Within Boltzmann equation in r²SCAN+rVV10, Mg2HgZnSe4 (I-42m) is found to have a coherence fraction κC/(κP + κC) at 300 K from r2SCAN BTE calculations of 4.00 %, an anisotropy factor κ_lat(max)/κ_lat(min) at T = 300 K from the BTE with the r2SCAN meta-GGA of 1.22, a worst-direction phonon thermal conductivity kph at 300 K (Boltzmann transport, r2SCAN) of 2.04 W m-1 K-1, an average phonon broadening relative to mode frequency at 300 K from the BTE with the r2SCAN functional of 2.10 % and an average κ_lat (r2SCAN+vdW, 300 K) of 2.34 W m-1 K-1. Within Boltzmann equation in r²SCAN, NOS2Y3 (C2/m, No. 12) is found to have a coherence fraction κC/(κP + κC) at 300 K from r2SCAN BTE calculations of 2.48 %, an anisotropy factor κ_lat(max)/κ_lat(min) at T = 300 K from the BTE with the r2SCAN meta-GGA of 2.14, a κ_lat along the lowest-conductivity axis (T = 300 K, r²SCAN) of 5.21 W m-1 K-1, an average phonon broadening relative to mode frequency at 300 K from the BTE with the r2SCAN functional of 1.07 % and a r2SCAN BTE lattice thermal conductivity at 300 K, averaged over x, y and z of 7.67 W m-1 K-1. beta-GaS was studied in Boltzmann equation in r²SCAN+rVV10, where its coherence fraction κC/(κP + κC) at 300 K from r2SCAN BTE calculations equals 0.00 %, its anisotropy factor κ_lat(max)/κ_lat(min) at T = 300 K from the BTE with the r2SCAN meta-GGA equals 13.44, its worst-direction phonon thermal conductivity kph at 300 K (Boltzmann transport, r2SCAN) equals 3.04 W m-1 K-1, its average phonon broadening relative to mode frequency at 300 K from the BTE with the r2SCAN functional equals 0.50 % and its r2SCAN BTE lattice thermal conductivity at 300 K, averaged over x, y and z equals 28.22 W m-1 K-1. As measured, it has a thermal conductivity of 10 W/(m K) (single crystal, in the basal plane, 295 K, steady-state heat flow). Al2SiO5 (Pnnm) was studied in Boltzmann equation in r²SCAN, where its coherence fraction κC/(κP + κC) at 300 K from r2SCAN BTE calculations equals 6.92 %, its anisotropy factor κ_lat(max)/κ_lat(min) at T = 300 K from the BTE with the r2SCAN meta-GGA equals 1.95, its worst-direction phonon thermal conductivity kph at 300 K (Boltzmann transport, r2SCAN) equals 7.53 W m-1 K-1, its mode-averaged phonon linewidth normalized by frequency at 300 K with the r2SCAN meta-GGA equals 1.8 % and its isotropic average of the lattice thermal conductivity at 300 K at the r2SCAN level equals 11.74 W m-1 K-1. When it is measured, the thermal conductivity is 7.57 W/(m K) (andalusite, polycrystal, 298 K).